Experiment gives LaO3Ti (Pnma) a band gap of 0.2 eV (orthorhombic perovskite, Mott gap). Within r2SCAN, GdFeO3-type LaO3Ti is found to have a calculated bandgap energy of 0.00 eV.
C2TiV [R-3m] was studied in r2SCAN, where its calculated bandgap energy equals 0.00 eV.
Within r2SCAN, perovskite GaHoO3 (remark: 4f levels left out) is found to have a calculated bandgap energy of 4.71 eV.
Within r2SCAN, YZrB4 [P6/mmm] is found to have a calculated bandgap energy of 0.00 eV.
As measured, CdO3Sn (Pnma) has an optical gap of 3.0 eV (at an unstated temperature). CdO3Sn [Pnma] was studied in HSE06, where its calculated bandgap energy equals 2.57 eV.
ordered Hg0.25Cd0.5Zn0.25Se [Pmn21] was studied in HSE06, where its calculated bandgap energy equals 1.28 eV.
ordered Ga0.5Al0.5Ge0.5Si0.5As [P63mc] was studied in TASK, where its calculated bandgap energy equals 1.75 eV.
When Ga2S3 (Cc) is measured, the band gap is 3.2 eV. Within HSE06, Ga2S3 [R-3m] is found to have a calculated bandgap energy of 0.87 eV.